Simulation summary

| Crystal | Space group | Method | Result | lab value |
|---|---|---|---|---|
| Ba3(BO3)2 | R-3c | DFT-HSE06 | calculated smallest direct band-gap energy Eg,dir 6.07 eV | - |
| cubic pyrochlore yttrium digermanate | - | DFT-HSE06 | calculated smallest direct band-gap energy Eg,dir 5.31 eV; calculated Eg (with SOC) 5.19 eV | - |
| trigonal LaGeSbO₆ | P312, #149 | DFT-HSE06 | calculated smallest direct band-gap energy Eg,dir 5.72 eV | - |
| FeNbS3 | P21/m | DFT-HSE06 | calculated smallest direct band-gap energy Eg,dir 0.49 eV | - |
| Cu2In2SeS3 | C2 | DFT-HSE06 | calculated smallest direct band-gap energy Eg,dir 1.12 eV; calculated Eg (with SOC) 1.11 eV | CuInS1.5Se0.5 (alloy, I-42d): band gap 1.3 eV (film, spray pyrolysis); CuInSe0.5S1.5 (alloy, I-42d): band gap 1.33 eV (film, 295 K, optical transmission) |
| SrCd3O4 | Cmmm | DFT-HSE06 | calculated smallest direct band-gap energy Eg,dir 1.47 eV; calculated Eg (with SOC) 1.46 eV | - |
| monoclinic U₂Y₃O₁₀ | C2/m, #12 | DFT-HSE06 | calculated smallest direct band-gap energy Eg,dir 1.79 eV | - |
| Na2CdS2 | P3m1 | DFT-HSE06 | calculated smallest direct band-gap energy Eg,dir 2.01 eV | - |
| Sr2PoO | R-3m | DFT-HSE06 | calculated smallest direct band-gap energy Eg,dir 1.08 eV | - |
| monoclinic BaSrO₄ | C2/m, #12 | r2SCAN0 | calculated smallest direct band-gap energy Eg,dir 5.30 eV; theoretical density 5.27 g cm⁻³; E_hull (compound itself excluded from the hull) 37 meV atom⁻¹ | - |
| Cu2SiTe2Se | Cmc21 | r2SCANh | calculated smallest direct band-gap energy Eg,dir 1.23 eV; theoretical density 5.62 g cm⁻³; E_hull (compound itself excluded from the hull) 47 meV atom⁻¹ | - |
| orthorhombic SrPbO3 | Pnma | DFT-HSE06 | calculated smallest direct band-gap energy Eg,dir 1.43 eV; calculated Eg (with SOC) 1.41 eV | band gap 1.76 eV (optical) |